enargite-type copper(I) tetrathiophosphate, Cr on the Cu site (site 1 of 2), 16.7% Cr; DD-r2SCANH; calculated widest DOS gap near the Fermi level E_F: 1.512 eV; calculated energy of the lowest unoccupied state relative to the highest occupied state: 1.512 eV; total magnetization of the cell: 5 μ_B; largest atomic spin magnetic moment: 3.994 μ_B
Ga2TaSbO8 in Cmmm, Sn substituting for Ga, 1 in 8; HSE06; calculated widest DOS gap near the Fermi level E_F: 3.194 eV; calculated energy of the lowest unoccupied state relative to the highest occupied state: 0.000 eV
AlGa6P5As2 in P1, triclinic, Si on the Ga site (site 5 of 6), 1 in 12; HSE06; calculated widest DOS gap near the Fermi level E_F: 1.657 eV; calculated energy of the lowest unoccupied state relative to the highest occupied state: 0.000 eV
MnZrSr2O6 in Fm-3m, cubic, La on the Sr site, 1 in 8; r2SCANh (remark: not the ground state); calculated widest DOS gap near the Fermi level E_F: 2.787 eV; calculated energy of the lowest unoccupied state relative to the highest occupied state: 0.000 eV; total magnetization of the cell: 13 μ_B; largest atomic spin magnetic moment: 2.914 μ_B
lead tetroxide in Pbam, orthorhombic, Ca on the Pb site (site 2 of 2), 1 in 12; HSE06; calculated widest DOS gap near the Fermi level E_F: 2.141 eV; calculated energy of the lowest unoccupied state relative to the highest occupied state: 2.141 eV [lab value: undoped Pb3O4 (P42/mbc): band gap 2.1 eV (powder, optical)]
ordered Cs0.75Rb0.25Br in I4/mmm, tetragonal; LDA; calculated widest DOS gap near the Fermi level E_F: 3.899 eV; calculated energy of the lowest unoccupied state relative to the highest occupied state: 3.899 eV
CrPO5 in Cc; mBEEF; calculated widest DOS gap near the Fermi level E_F: 1.296 eV; calculated energy of the lowest unoccupied state relative to the highest occupied state: 1.296 eV
ordered Hg0.5Zn0.5Se in P-4m2, tetragonal, neutral Hg-on-Se antisite, 32-atom cell; r2SCAN0; calculated widest DOS gap near the Fermi level E_F: 1.417 eV; calculated energy of the lowest unoccupied state relative to the highest occupied state: 1.417 eV
tetradymite-type Sb2SeTe2 in R-3m, rhombohedral, As on the Sb site, 3.85% As; TPSSh (remark: doubtful: differences from other cells or methods may come from unequal k-meshes, smearings or other settings); calculated widest DOS gap near the Fermi level E_F: 0.386 eV; calculated energy of the lowest unoccupied state relative to the highest occupied state: 0.386 eV [lab value: undoped Sb2SeTe2 (R-3m): band gap 0.34 eV (296 K, optical transmission)]
Na2AgP in Cmcm, Pb substituting for Na, 1 in 16; HSE06; calculated widest DOS gap near the Fermi level E_F: 0.636 eV; calculated energy of the lowest unoccupied state relative to the highest occupied state: 0.000 eV
In6As5Sb in P-4m2, tetragonal, Zn on the In site (site 3 of 3), 8.33% Zn; HSE06; calculated widest DOS gap near the Fermi level E_F: 0.254 eV; calculated energy of the lowest unoccupied state relative to the highest occupied state: 0.000 eV
Cr2ScRbO8 in C2/m, monoclinic, neutral Sc-on-Cr antisite, 36-atom cell; GW (G₀W₀@r2SCAN); calculated widest DOS gap near the Fermi level E_F: 4.504 eV; calculated energy of the lowest unoccupied state relative to the highest occupied state: 4.504 eV
Hf6Sr6HO17 in I422, tetragonal; HISS (remark: doubtful: the cell's symmetry or starting geometry may have kept it from a lower structure); calculated widest DOS gap near the Fermi level E_F: 5.894 eV; calculated energy of the lowest unoccupied state relative to the highest occupied state: 0.000 eV
CdAg2GeS4 in Pna21, orthorhombic; LDA; calculated widest DOS gap near the Fermi level E_F: 0.700 eV; calculated energy of the lowest unoccupied state relative to the highest occupied state: 0.700 eV [lab value: band gap 2.32 eV (orthorhombic, Pna2_1)]
SnPbK2As2 in P3m1, trigonal; LDA; calculated widest DOS gap near the Fermi level E_F: 0.319 eV; calculated energy of the lowest unoccupied state relative to the highest occupied state: 0.319 eV
zinc(II) oxide in P3m1, trigonal, Al on the Zn site (site 4 of 5), 1 in 15; HSE06; calculated widest DOS gap near the Fermi level E_F: 1.840 eV; calculated energy of the lowest unoccupied state relative to the highest occupied state: 0.000 eV [lab value: undoped ZnO (P63mc): band gap 3.37 eV (powder, 10 K, photoluminescence)]
ordered In0.25Ga0.75N in R3m, rhombohedral, neutral Ga vacancy defect (site 1 of 3), 32-atom cell; RS-DDH; calculated widest DOS gap near the Fermi level E_F: 1.057 eV; calculated energy of the lowest unoccupied state relative to the highest occupied state: 1.057 eV; total magnetization of the cell: 3 μ_B; largest atomic spin magnetic moment: 0.581 μ_B [lab value: In0.25Ga0.75N (alloy, wurtzite, P63mc): band gap 2.71 eV (film, spectroscopic ellipsometry)]
TaFeSr2O6 in Fm-3m, cubic, N on the O site, 1 in 24; HSE06 (remark: not the ground state); calculated widest DOS gap near the Fermi level E_F: 1.790 eV; calculated energy of the lowest unoccupied state relative to the highest occupied state: 1.790 eV; total magnetization of the cell: 19 μ_B; largest atomic spin magnetic moment: 4.185 μ_B [lab value: TaFeSr2O6 (alloy, Pnma): band gap 2.08 eV (nanostructure, diffuse reflectance)]
3R graphite (carbon), substitutional Cl, 1 in 50; HISS; calculated widest DOS gap near the Fermi level E_F: 0.375 eV; calculated energy of the lowest unoccupied state relative to the highest occupied state: 0.000 eV; largest atomic spin magnetic moment: 0.049 μ_B [lab value: C (diamond, Fd-3m): band gap 5.45 eV (undoped)]
ordered Hf0.75Ti0.25O2 in P-43m, cubic; DD-RSH-CAM; calculated widest DOS gap near the Fermi level E_F: 6.420 eV; calculated energy of the lowest unoccupied state relative to the highest occupied state: 6.420 eV
Zn2AgCa2P3 in P63/mmc, hexagonal; HSE06; calculated widest DOS gap near the Fermi level E_F: 0.412 eV; calculated energy of the lowest unoccupied state relative to the highest occupied state: 0.412 eV
ordered PbS0.625Se0.375 in P-1, triclinic, neutral Se self-interstitial, 32-atom cell; HISS; calculated widest DOS gap near the Fermi level E_F: 1.068 eV; calculated energy of the lowest unoccupied state relative to the highest occupied state: 1.068 eV
In3Sc4YN8 in P2/m, monoclinic; optB88-vdW; calculated widest DOS gap near the Fermi level E_F: 1.094 eV; calculated energy of the lowest unoccupied state relative to the highest occupied state: 1.094 eV
6H-ZnS in P63mc, Mn substituting for Zn (site 3 of 3), 1 in 18; DD-RSH-CAM; calculated widest DOS gap near the Fermi level E_F: 3.910 eV; calculated energy of the lowest unoccupied state relative to the highest occupied state: 3.910 eV; total magnetization of the cell: 5 μ_B; largest atomic spin magnetic moment: 4.555 μ_B [lab value: undoped ZnS (6H, P63mc): band gap 3.84 eV]
ordered CdS0.25Se0.25Te0.5 in Amm2, orthorhombic, Br on the Se site, 1 in 4; TASK; calculated widest DOS gap near the Fermi level E_F: 1.738 eV; calculated energy of the lowest unoccupied state relative to the highest occupied state: 0.000 eV
AlLuB2O6 in R-3, rhombohedral; vdW-DF2; calculated widest DOS gap near the Fermi level E_F: 5.912 eV; calculated energy of the lowest unoccupied state relative to the highest occupied state: 5.912 eV
CaMoO4 in C2/m, Na substituting for Ca (site 1 of 2), 1 in 4; HSE06; calculated widest DOS gap near the Fermi level E_F: 3.310 eV; calculated energy of the lowest unoccupied state relative to the highest occupied state: 1.836 eV; total magnetization of the cell: 1 μ_B; largest atomic spin magnetic moment: 0.404 μ_B [lab value: undoped CaMoO4 (I41/a): band gap 4.76 eV (single crystal, optical absorption edge)]
AgScSe2 in R3m, rhombohedral; r2SCAN-L; calculated widest DOS gap near the Fermi level E_F: 1.093 eV; calculated energy of the lowest unoccupied state relative to the highest occupied state: 1.093 eV
InAl7PAs7 in Cm, neutral P-on-As antisite (site 2 of 5), 32-atom cell; TASK; calculated widest DOS gap near the Fermi level E_F: 2.307 eV; calculated energy of the lowest unoccupied state relative to the highest occupied state: 2.307 eV
SnCaK2O4 in P2/m, monoclinic, neutral Ca-on-Sn antisite, 32-atom cell; HSE06; calculated widest DOS gap near the Fermi level E_F: 3.150 eV; calculated energy of the lowest unoccupied state relative to the highest occupied state: 0.689 eV; total magnetization of the cell: 2 μ_B; largest atomic spin magnetic moment: 0.800 μ_B
rhombohedral BaTiO3 in R3m; DD-RSH-CAM; calculated widest DOS gap near the Fermi level E_F: 5.261 eV; calculated energy of the lowest unoccupied state relative to the highest occupied state: 5.261 eV [lab value: BaTiO3 (tetragonal perovskite): band gap 3.2 eV (approximate value)]
Sn2ZrHf2Se10 in P-3m1, trigonal; DD-RSH-CAM; calculated widest DOS gap near the Fermi level E_F: 1.162 eV; calculated energy of the lowest unoccupied state relative to the highest occupied state: 1.162 eV